Calculated properties

Crystal & Space group & System & Method & Result & lab value \\
\hline
Ni13Y4C4 & Cmmm & - & DFT-PBE & magnetic moment 0.0 μB per atom & - \\
InAu2 & I4/mmm & - & rev-vdW-DF2 & density of states within about 0.2 eV of the Fermi level 0.340 states/eV per atom & - \\
W3MnCs2O12 & R-3m & - & DFT-r2SCAN & calculated gap between filled and empty bands at the mesh's k-points, which can be wider than the band gap (0 if under 0.1 eV) 1.56 eV & - \\
HfSi5C6 & P3m1 & - & SevenNet-0 (machine-learned potential) & volume 11 Å³ per atom & - \\
Ti4ZrN5 & Immm & - & DFT-r2SCAN & volume 10 Å³ per atom & - \\
WGeSi & C2/m & biaxial ε∥ = +2.4%, (010) plane & DFT-PBEsol & density of states within about 0.4 eV of the Fermi level 0.236 states/eV per atom; energy relative to the unstrained cell 21.99 meV/atom; mean in-plane stress, positive in tension 9.751 GPa & - \\
Co7PtGe7Si & Cm & biaxial ε∥ = -2%, (010) plane & DFT-PBEsol & energy relative to the unstrained cell 5.860 meV/atom; mean in-plane stress, positive in tension -3.334 GPa & - \\
monoclinic gallium(III) sulfide & - & - & DFT-PBE & calculated smallest direct gap 1.560 eV & band gap = 3.05 eV (monoclinic, single crystal, 300 K, thermoreflectance) \\